First-principles data

According to PET-MAD-S 1.6 (machine-learned potential), barium fluosilicate (Fm-3m) (+3% biaxial strain in the (001) plane) has a volume of 20.7 Å³ per atom. Experimentally, unstrained BaSiF6 (R-3m) has a volume of 13.08 Å³/atom (diffraction).